With DD-r2SCANH with spin-orbit coupling, we obtain for CsSb₂S₄ (P1̄) a theoretical band-gap energy of 2.18 eV. Experiment gives it an optical gap of 2.05 eV (at an unstated temperature).
With HSE06, we obtain for Pb3SnTe4 (R3m) (remark: without spin-orbit coupling) a theoretical band-gap energy of 0.40 eV.
With r2SCAN, we obtain for Cu₂MgSiSe₂S₂ (C2) a formation enthalpy of -0.74 eV atom⁻¹.
Calculations on Y₂Te₄O₁₁ (C2/c) (gap: HSE06, wavelength: 589, thickness: 500) with r2SCAN yield a theoretical EP at the smallest direct gap of 0.31 eV.
Calculations on scandium indium selenide (Sc₃InSe₆) (R3) with r2SCAN yield a shear modulus of elasticity of 28 GPa and a Young's modulus of 75 GPa.
With HSE06, we obtain for magnesium cadmium oxide (Mg₃CdO₄) (Pmn2₁) a theoretical direct gap Eg^dir of 3.87 eV.
Calculations on the (010) KTaB₂O₆ surface (Pmn2₁) with r2SCAN yield an E_surf of 0.50 J/m2.
With HSE06, on the structure from r2SCAN+rVV10, of the electrons alone, at long wavelengths, we obtain for calcium titanium nitride (Ca₄TiN₄) (P1̄) a HSE06 birefringence of 0.069 and a n (HSE06) of 2.296.
Calculations on TmAu₂ intermetallic (I4/mmm) with r2SCAN yield a formation enthalpy of -0.97 eV atom⁻¹.
With r2SCAN+rVV10, we obtain for SiSeS (Ima2) a theoretical band-gap energy of 2.54 eV.
With HSE06, we obtain for lead praseodymium selenide (PbPr₂Se₄) (I4̄2d) a formation enthalpy of -1.70 eV atom⁻¹.
With Boltzmann equation in the hybrid HSE06, we obtain for yttrium scandium nitride (YSc₂N₃) (P3̄m1) a wave-like tunneling fraction of κL at 300 K from the Boltzmann transport equation with HSE06 of 2.70 %, a κL anisotropy (max/min) at 300 K from the HSE06 phonon BTE of 1.11, a lattice thermal conductivity along the least conductive direction at 300 K (BTE, HSE06) of 15.05 W/(m K), an average fractional linewidth Γ/ω at T = 300 K from the HSE06 phonon BTE of 1.68 %, an average lattice thermal conductivity at 300 K from the Boltzmann transport equation (HSE06) of 16.19 W/(m K) and a directionally averaged HSE06 κL at 300 K with 50 nm grains of 9 W/(m K).
Calculations on open-framework Si (Si24) with r2SCAN yield an incompressibility of 84 GPa. As measured, Si (Cmcm) has a bulk modulus of 91 GPa (powder, synchrotron X-ray diffraction in a diamond anvil cell).
With r2SCAN, we obtain for hafnium tin phosphide (Hf₂SnP) (P6₃/mmc) a theoretical band-gap energy of 0.00 eV.
Calculations on magnesium mercury oxide (MgHgO₂) (R3̄m) with an optimally tuned hybrid with spin-orbit coupling yield a theoretical band-gap energy of 3.61 eV.
Calculations on 1T-ZrTe2 (P-3m1) with r2SCAN+rVV10, for the best-conducting or the mean polarisation (remark: above a zero of ε1 at 0.40 eV that is too damped to count) yield a lowest plasmon energy (best-conducting or mean polarization) of 17.01 eV.
With rev-vdW-DF2, we obtain for anti-PbCl2-type Rb₂S (remark: with a line 100% as strong at 172 cm⁻¹) a wavenumber of the most intense Raman band of 58.6 cm^-1.
With r2SCAN+D4, we obtain for α-As an incompressibility of 40 GPa. Experiment gives it a bulk modulus of 41.2 GPa (single crystal, single-crystal X-ray diffraction in helium at room temperature).
Calculations on Pr2CuFeO6 (P21/c) (gap: HSE06, wavelength: 589, thickness: 30) with r2SCAN+U with independent particles and HSE06's gap, at long wavelengths yield a static refractive index in the independent-particle approximation of 2.83 and a Δn(ω→0) in the IPA of 0.053.
With r2SCAN, we obtain for a (101)-oriented surface of scandium gallium arsenide (Sc₂GaAs) (Cmcm) a workfunction of 4.00 eV.
With r2SCAN+U, we obtain for beryllium chromium oxide (BeCr₂O₄) (Pnma) a theoretical direct gap Eg^dir of 3.04 eV.
With r2SCAN, from the optical spectrum, we obtain for Fe₄CoAl intermetallic (P4/mmm) a free-carrier plasma energy of 5.30 eV.
Calculations on titanium gallium antimonide (Ti₆GaSb) (Amm2) with r2SCAN yield a magnetization M of 0.00 Bohr magnetons per atom.
With r2SCAN, we obtain for CaLaZn10 (P6/mmm) (spin-orbit: if heavy) a 300 K resistivity of 8-nm-wide square nanowires from r2SCAN, corrected for spin-orbit interaction where applicable of 22.8 uOhm cm.
Calculations on CaPtTeO₆ (P312) with Boltzmann equation in r2SCAN yield a fraction of the phonon thermal conductivity carried by interband tunneling at 300 K (r2SCAN BTE) of 1.05 %, a max-to-min anisotropy ratio of the phonon thermal conductivity at 300 K from r²SCAN BTE calculations of 3.53, a minimum principal component of κph(300 K) from the BTE at the r²SCAN level of 5.35 W/(m K), a mean ratio of phonon line width to phonon frequency at 300 K (DFT-BTE, r2SCAN) of 0.70 % and a Tr(κL)/3 (r2SCAN, T = 300 K) of 14.38 W/(m K).
Calculations on LaAgIn5 (P4/mmm) with anisotropic Eliashberg theory in r2SCAN yield a Tc (anisotropic Eliashberg, r2SCAN, any SOC correction included) of 1.2 K.
With r2SCAN, we obtain for the (041) surface of SrZn4Ge2 (Cmmm) an E_surf of 0.60 J/m2.
With r2SCAN+U, we obtain for copper nickel manganese oxide (CuNiMnO₄) (P4₃22) a magnetization M of 0.57 Bohr magnetons per atom.
With r2SCAN, we obtain for zirconium aluminum carbide (Zr₅Al₃C) (P6₃/mcm) a second-highest principal plasma energy divided by the highest of 0.39, a solar absorptance αs (flat surface) of 44 %, a visible light transmittance of a film 10 nm thick of 24 %, a localised surface plasmon Q factor (−ε1/ε2) for 633 nm light of 0.05, a reflectance (633 nm) of 54 % and a reflectivity difference ΔR between polarisations at λ = 633 nm of 6 points.
With r2SCAN, we obtain for platinum indium phosphide (Pt₈In₂P) (P4/mmm) a crystallographic density Dx of 17.28 g/cm³, a ΔE vs. competing phases of 0 meV/atom, a cohesive energy of 5.36 eV atom⁻¹ and a density of states at the Fermi level of 0.45 per eV per atom.
Calculations on BaSnSb2 (Pnma) (element: Sn) with r2SCAN+rVV10, harmonic yield a lowest optical phonon frequency ω_opt(Γ) in r2SCAN (< 0 if imaginary) of 31 cm^-1, an ω_max(Γ) (r2SCAN, no LO-TO splitting) of 164 cm^-1, an ω_min at cell-doubling q-points (r2SCAN, negative if imaginary) of 14 cm^-1, a r2SCAN imaginary soft-mode frequency (most negative value, 0 if none) of 0 cm^-1, an ω_max (r2SCAN) of 164 cm^-1 and a ⟨ωph⟩ (r2SCAN) of 89 cm^-1.
With r2SCAN, we obtain for samarium tungsten oxide (Sm₆WO₁₂) (R3̄) an average volume per atom of 14.5 A^3/atom.